Computed values

Mg₂ZnO₃ (P3m1, trigonal), biaxial ε_∥ = -2.4%, (0001) plane; PET-OMat-S (machine-learned potential); V/N 12.0 Å3/atom
SiO2 (Pna21), +1.2% uniaxial strain along [001]; PBEsol (remark: doubtful); unit-cell parameter b 7.016 Å
tetragonal K2SnCl6 (P4/mnc); HSE06@PBE; calculated min. direct gap 3.998 eV
Cd₂PbSnS₄ (Cmmm, orthorhombic); PBEsol; lowest optical phonon frequency at Γ (imaginary shown as negative) 44.97 cm-1
BiPb₂TaO₆ (Fm3̄m, cubic); PET-OMat-S (machine-learned potential) (remark: without LO-TO splitting); highest Γ-point phonon frequency 793 cm-1
Ba₂SrTi₃O₉ (Cm, monoclinic); MACE-MPA-0+D3(BJ) (machine-learned potential); formation energy from the elements -3.34 eV atom⁻¹
Ga₃PAs₂ (P6₃mc, hexagonal), biaxial ε_∥ = +0.8%, (101̄0) plane; PBE; directional harmonic mean hole mass ⟨1/m_h*⟩⁻¹ 0.077 mₑ; strain energy 1.337 meV atom⁻¹; ⟨σ_∥⟩ (tension positive) 1.158 GPa
rock-salt InSe; PBEsol; formation energy from the elements -0.44 eV atom⁻¹; vs expt.: InSe (phase not stated): formation enthalpy -28 kcal/mol, or -0.607 eV/atom (298 K)
zinc-blende GaN (F4̄3m, cubic), biaxial ε_∥ = +3%, (110) plane; r²SCAN; electron band mass 0.15 mₑ; vs expt.: unstrained GaN (zincblende, F-43m): electron mass 0.15 m_e (band edge)
GeS, nanosheet; PBEsol; directional harmonic mean hole mass ⟨1/m_h*⟩⁻¹ 0.175 mₑ; average two-dimensional elastic modulus E_2D 38.19 N/m
RbI (Pm3̄m, cubic), in the CsI lattice; r²SCAN; directional harmonic mean hole mass ⟨1/m_h*⟩⁻¹ 1.123 mₑ
In₂GaAlO₆ (R3, rhombohedral), biaxial ε_∥ = +1%, (112̄0) plane; PBEsol; strain energy 1.882 meV atom⁻¹; ⟨σ_∥⟩ (tension positive) 3.014 GPa
Al3PAsSb (Cm); PBEsol; shear sound speed (polycrystalline) 3.222 km s⁻¹; Debye temperature from elastic constants 370.8 K
ordered NiGe₀.₅Si₀.₅ (P2₁, monoclinic), biaxial ε_∥ = +1%, (001) plane; PBEsol; d_max from Si to its first coordination shell 2.892 Å; ε_zz (z normal to the (001) plane) -1.398 %
CoFe (C2/m, monoclinic); TPSS (remark: doubtful: it includes the strain energy of another functional's geometry); energy relative to the P21/m ordering -15.52 meV atom⁻¹
CdTe, uniaxial strain ∥ [111]: -1.5%; Stillinger-Weber (force field) (remark: without LO-TO splitting); highest Γ-point phonon frequency 171 cm-1; vs expt.: unstrained CdTe (F-43m): highest zone-centre phonon 141 cm⁻¹ (Raman scattering)
GeSiO4 (P63); PBE; V/N 17.0 Å3/atom
Sn2SeTe3 (P3m1); LDA; mean density of states in a window of roughly ±0.2 eV centred on E_F 0.550 states/eV per atom
SiGe (P3m1), +1% biaxial strain in the (10-10) plane; PBEsol; lowest optical phonon frequency at Γ (imaginary shown as negative) 62.95 cm-1
Sn (Pm-3m); PET-OMat-S (machine-learned potential); V/N 29.4 Å3/atom; vs expt.: Sn (I41/amd): volume 27.06 Å³/atom (298 K, diffraction)
MgPdTe4 (P21/c), +0.5% biaxial strain in the (010) plane; PBEsol; V/N 26.5 Å3/atom
GeBiSbTe4 (R3m), +1.6% uniaxial strain along [1-100], other dimensions held; LDA; strain energy 1.812 meV atom⁻¹; longitudinal stress in uniaxial tension (+) or compression (−) 1.233 GPa
LaB₆ (Pm3̄m, cubic), P = 2 GPa; r²SCAN; V/N 10.1 Å3/atom; vs expt.: LaB6 (Pm-3m) at ambient pressure: volume 10.26 Å³/atom (diffraction)
β-NaFeO2-type MgSiN₂; MACE-MPA-0 (machine-learned potential); V/N 10.9 Å3/atom